We ran DFT (LDA) on the sodium barium bismuth oxide NaBa₃BiO₆ [#167] (-2% uniaxial strain along [1-100]) and found that its electron effective mass m* is 0.51 m_0.
We ran PET-MAD-S 1.6 (machine-learned potential) on the Li-Al-Pt-Sn compound LiAlPtSn [#216] and found that its Hill shear modulus is 12.03 GPa, its E_Hill is 34.69 GPa, its C11 is 101.4 GPa, its C12 is 98.02 GPa, its C44 is 32.36 GPa and its Poisson's ratio (Voigt–Reuss–Hill average) is 0.442.
We ran DFT-PBEsol on RbNaO [P4/nmm] and found that its formation enthalpy is -0.83 eV per atom.
When HfZrTiSiO₈ [#119] (+1.6% biaxial strain in the (001) plane, other dimensions held) is calculated with DFT-PBE, the average nearest-neighbour interatomic distance is 1.810 Å, the shortest Ti–X distance (X in the first shell) is 1.813 Å and the first-shell Ti bond distance (max.) is 1.813 Å.
We ran SevenNet-l3i5 (machine-learned potential) on CrCoNi2B4 [Pm] (remark: without LO-TO splitting) and found that its highest phonon wavenumber at q = 0 (without LO–TO splitting) is 754 cm-1.
When cubic BaSnO3 [Pm-3m] is calculated with DFT-PBEsol, the average volume per atom is 14.0 Å3/atom. Measurements on it find a volume of 13.87 Å³/atom (diffraction).
We ran WC on RuCu2Al6 [I4/mmm] and found that its density of electronic states g(E) within roughly 0.2 eV on either side of the Fermi level is 0.397 states/eV per atom.
We ran MACE-MPA-0 (machine-learned potential) on Tl₂ClI [#123] and found that its formation enthalpy is -0.93 eV per atom.
We ran MACE-MPA-0 (machine-learned potential) on the Nb-Ga-Pb compound Nb₆GaPb [#200] and found that its lowest zone-centre optic mode frequency (negative when imaginary) is 57.20 cm-1.
When NaInO2 [R-3m] (at 20 GPa) is calculated with DFT-PBE, the unit-cell parameter a is 3.160 Å, the unit cell dimension c is 15.34 Å, the volumetric mass density is 6.378 g/cm3 and the average nearest-neighbour interatomic distance is 2.200 Å. As measured, NaInO2 (rhombohedral delafossite, R-3m) at ambient pressure has a = 3.235 Å (hexagonal setting).
We ran rev-vdW-DF2 on the La-Ti-Pb compound LaTiPb [#194] and found that its density of electronic states g(E) within roughly 0.2 eV on either side of the Fermi level is 1.135 states/eV per atom.
When Ba₂GaSbO₆ [#123] is calculated with DFT-r2SCAN, the calculated bandgap energy is 0.63 eV.
When B4 MgS is calculated with DFT-r2SCAN, the melting point is 1807 K. As measured, MgS (Fm-3m) has a melting point of 2226 °C.
When the cadmium zinc telluride Cd₂ZnTe₃ [#36] (-1% biaxial strain in the (010) plane) is calculated with DFT-PBE, the hole conductivity effective mass (directional harmonic mean) is 0.184 m_0, the strain energy is 1.274 meV per atom and the ⟨σ_∥⟩ (tension positive) is -0.610 GPa.
We ran DFT-PBE on the indium copper oxide InCu₇O₄ [#12] (-1% uniaxial strain along [001]) and found that its unit-cell parameter a is 6.447 Å, its length of lattice vector b is 6.079 Å, its unit cell dimension c is 9.126 Å, its volumetric mass density is 5.864 g/cm3, its average nearest-neighbour interatomic distance is 1.908 Å and its shortest In–X distance (X in the first shell) is 2.532 Å.
When an atomically thin sheet of cadmium bromide CdBr₂ is calculated with DFT-r2SCAN, the lowest zone-centre optic mode frequency (negative when imaginary) is 75.29 cm-1.
We ran MACE-MPA-0 (machine-learned potential) on Co₂NI [#156] and found that its lowest zone-centre optic mode frequency (negative when imaginary) is 59.64 cm-1.
When Ba₂LaSbO₆ [#148] is calculated with DFT-PBEsol, the formation enthalpy is -2.75 eV per atom.
We ran DFT-PBE on the barium oxide BaO₂ [#139] (on the lattice of SrO2) and found that its lowest zone-centre optic mode frequency (negative when imaginary) is 204.9 cm-1.
When the manganese iron silicide MnFe₂Si [#225] is calculated with DFT-PBEsol, the unit-cell parameter a is 5.522 Å, the volumetric mass density is 7.683 g/cm3 and the average nearest-neighbour interatomic distance is 2.391 Å. In experiments on it, a = 5.67 Å (polycrystal, 295 K, X-ray diffraction).
We ran rev-vdW-DF2 on wurtzite AlAs [#186] (-1.5% biaxial strain in the (0001) plane) and found that its strain energy is 5.338 meV per atom and its ⟨σ_∥⟩ (tension positive) is -2.487 GPa.
When the lead tin titanium oxide Pb₂SnTiO₆ [#123] (at 6 GPa) is calculated with GLLB-SC, the calculated bandgap energy is 3.37 eV.
We ran rev-vdW-DF2 on the yttrium tantalum oxide YTaO₄ [#115] and found that its average volume per atom is 11.5 Å3/atom. In the lab, YTaO4 (P2/c) shows a volume of 12.25 Å³/atom (diffraction).
When the strontium zirconium titanium oxide Sr₂ZrTiO₆ [#124] (+3% biaxial strain in the (001) plane) is calculated with GLLB-SC, the calculated smallest direct gap is 4.708 eV.
We ran r2SCAN+D3(BJ) on LiAgIn2Se4 [I-4] and found that its formation enthalpy is -0.78 eV per atom.
We ran DFT-PBEsol on the Ir-Ru-Ni-Al compound IrRuNiAl₃ [#156] and found that its formation enthalpy is -0.78 eV per atom.
When fluorite CaF₂ is calculated with revPBE (remark: without LO-TO splitting), the highest phonon wavenumber at q = 0 (without LO–TO splitting) is 292 cm-1. As measured, it has a highest zone-centre phonon of 320 cm⁻¹ (fluorite, Raman spectroscopy).
We ran DFT-PBEsol on WC-type ZrTe and found that its average volume per atom is 23.2 Å3/atom. Measurements on ZrTe (P-6m2) find a volume of 23.68 Å³/atom (diffraction).
We ran DFT (LDA) on the manganese cadmium oxide MnCd₃O₄ [#221] (remark: not the ground state; doubtful: it includes the strain energy of another functional's geometry) and found that its formation enthalpy is -1.12 eV per atom.
We ran HSE06@PBE on a sheet of CdHgBr4 (+1.6% uniaxial strain in its plane, at right angles to a shortest lattice vector) and found that its ionization energy is 7.84 eV.
We ran AM05 on cubic TaC and found that its density of electronic states g(E) within roughly 0.2 eV on either side of the Fermi level is 0.308 states/eV per atom and its avg. Fermi velocity v_F is 9.785 10⁵ m/s.
We ran DFT-r2SCAN on the scandium aluminum indium oxide ScAl₂InO₆ [#146] and found that its calculated bandgap energy is 4.13 eV.